Crystal	Symmetry	System	Theory	Remark	Average volume per atom [A^3/atom]	experiment
monoclinic CdZnAl4O8	Cm	-	SevenNet-0 (machine-learned potential)	-	10.5	-
tetragonal NbRuCoAl	P4mm	-1.6% biaxial strain in the (001) plane	GGA-PBEsol	-	13.4	-
calcite-type ScBO3	-	-	GGA-PBEsol	-	10.0	volume = 9.93 Å³/atom (diffraction)
trigonal Re4Se3Te5	P3m1	-	rev-vdW-DF2	-	23.8	-
hexagonal LiCo6Ge6	P6/mmm	-	GGA-PBE	-	13.0	volume = 13.12 Å³/atom (diffraction)
WC-type NbN	-	-1.6% biaxial strain in the (10-10) plane	GGA-PBE	-	10.7	unstrained NbN (P-6m2): volume = 10.44 Å³/atom (diffraction)
rhombohedral CuZnNI	R3m	-	PET-OMat-S (machine-learned potential)	-	17.2	-
monoclinic Ge5C3	Pm	at 3 GPa	PET-OMat-S (machine-learned potential)	-	13.9	-
Sn3GeSe4	P4/mmm	-	r²SCAN	-	26.0	-
L10 CuNi	-	-	MEAM (force field)	-	11.4	-
monoclinic Pt4GeSi3	Pm	-1.5% uniaxial strain along [010]	MACE-MPA-0 (machine-learned potential)	-	15.5	-
hexagonal WAs	P63mc	-	GGA-PBEsol	-	16.9	-
monoclinic TaBiS5	Pm	-	GGA-PBEsol	doubtful: it relaxed to a cell whose proportions differ from the given one's by over 8%	26.3	-
fluorite-type CoSi2	Fm-3m	+1.6% biaxial strain in the (001) plane	DFT-LDA	-	12.5	unstrained CoSi2 (Fm-3m): volume = 12.87 Å³/atom (diffraction)
rhombohedral LiMg2Mn3O8	R3m	at 15 GPa	PET-OMat-S (machine-learned potential)	-	9.5	-
ScTaAl2	Pmn21	-	GGA-PBEsol	-	18.3	-
trigonal TaNbN2	P3m1	-	GGA-PBE	-	13.2	-
rhombohedral CsRbH2	R-3m	-	GGA-PBE	-	30.4	-
diamond-cubic Si	Fd-3m	at 1.5 GPa	Tersoff (force field)	-	19.7	Si (Fd-3m) at ambient pressure: volume = 20.02 Å³/atom (298 K, diffraction)
tetragonal NbMnCo3Cu3	P-4m2	-	SevenNet-l3i5 (machine-learned potential)	-	12.2	-
tetragonal Hf3NbO8	P-4m2	-	GGA-PBE	-	11.2	-
monoclinic HfTi3N4	C2/m	-2.4% biaxial strain in the (100) plane	SevenNet-0 (machine-learned potential)	-	10.0	-
hexagonal LaNi4Zn	P-6m2	-	MACE-MPA-0 (machine-learned potential)	-	15.0	-
TiTa5Al2C4	P3m1	-1.6% uniaxial strain along [11-20]	PET-MAD-S 1.6 (machine-learned potential)	-	13.0	-
monoclinic InGaAlP3	Cm	+0.5% uniaxial strain along [010]	PET-MAD-S 1.6 (machine-learned potential)	-	22.1	-
orthorhombic KLaHfTiO6	Pmm2	+2.4% biaxial strain in the (100) plane	GGA-PBEsol	-	13.3	-
rhombohedral Pb3ZnS4	R-3m	-	GGA-PBEsol	-	23.0	-
rhombohedral Cs4Mn3CoF12	R-3m	-	PBE+U	-	17.8	-
orthorhombic GeHf2O6	C222	-	PET-OMat-S (machine-learned potential)	-	22.2	-
orthorhombic In2Ga3AlSb6	Pmm2	-2.4% biaxial strain in the (100) plane	PET-MAD-S 1.6 (machine-learned potential)	-	30.0	-
hexagonal InN	-	-	PET-OMat-S (machine-learned potential)	-	16.1	volume = 15.39 Å³/atom (diffraction)
monoclinic PtNi3Ge2Si2	Pm	+1% uniaxial strain along [001]	DFT-LDA	-	13.1	-